DFT results

## monoclinic K₄CuAlF₈ (#12)
PBEsol+D3(BJ) results
remark: doubtful: it includes the strain energy of another functional's geometry
formation energy from the elements: -2.8 eV per atom

## Cd2ZnTe3 (Cmc21), (110) surface, 4.4 Å film
HSE06@PBE results
calculated lowest direct band-gap energy E_dir: 3.196 eV

## rhombohedral Ni₂TiSnO₆ (#146)
rigid-ion Morse (force field) results
average volume per atom: 11 Å³/atom

## tetragonal BeZnO₂ (#122), (110) surface, film 9.0 angstroms in thickness
LDA results
ionisation energy: 6.7 eV

## trigonal ZrSeTe (#156), ultrathin sheet, 2-layer slab
PBE+D3(BJ) results
average nearest-neighbor distance: 2.753 Å
thickness t measured between outermost atomic centres: 9.786 Å
average layer spacing d_avg: 6.363 Å

## cubic BaSrZr₂O₆ (#225)
PBE results
calculated Eg: 3.2 eV

## rhombohedral elemental antimony (#166), (101̄1) surface, film 7.2 angstroms in thickness
PBE results
surface energy γ: 0.2 J/m2

## AlGaPAs (Pm)
PBEsol results
crystallographic density Dx: 3.915 g/cm3
average nearest-neighbor distance: 2.383 Å
lattice parameter a: 5.553 Å
b-axis lattice constant: 3.933 Å
lattice constant c: 7.868 Å
lattice angle β of the conventional cell: 90.00 deg

## hexagonal TiS (titanium(II) sulfide) (#187)
SevenNet-0 (machine-learned potential) results
average volume per atom: 15 Å³/atom
experimental value: TiS (R-3m): volume 14.86 Å³/atom (diffraction)

## ScZnInO4 (R3m), (11-20) surface, 8.5 Å film
MACE-MPA-0 (machine-learned potential) results
surface energy γ: 1.0 J/m2

## TiNb2MoN4 (P-3m1), neutral Nb-on-Mo antisite, 32-atom cell
PBEsol results
near-Fermi-level density of states (DOS, window half-width ≈ 0.4 eV): 0.390 states/eV per atom

## WMoSTe3 (P3m1), neutral Mo vacancy, 24-atom cell
HSE06 results
remark: doubtful: the moment doesn't fit the electron count, so bands are partly filled on this k-mesh
calculated electronic gap between occupied and empty levels: 0.000 eV
total spin magnetic moment of the cell: 1.5 Bohr magnetons
maximum atom-resolved spin moment: 0.440 Bohr magnetons

## orthorhombic nickel monosilicide (#62), (100) surface, film 7.8 angstroms in thickness
PBE results
average nearest-neighbor distance: 2.284 Å
separation of the film's two opposite outermost atomic planes: 6.830 Å
separation of the closest pair of atoms: 2.248 Å

## tetragonal HfZrO₄ (hafnium zirconate) (#115)
PBE results
one-third of the trace of the high-frequency dielectric tensor: 5.256
mean long-wavelength refractive index: 2.293
double refraction (ne − no): -0.138

## tetragonal Ti₃CN₂ (#139), (001) surface, film 19.1 angstroms in thickness
PBE results
remark: doubtful: it includes the strain energy of another functional's geometry
surface energy γ: 1.1 J/m2

## monoclinic Ni₃Pd₅Ag₂Cu₂In₄ (#8)
r2SCAN results
average volume per atom: 15 Å³/atom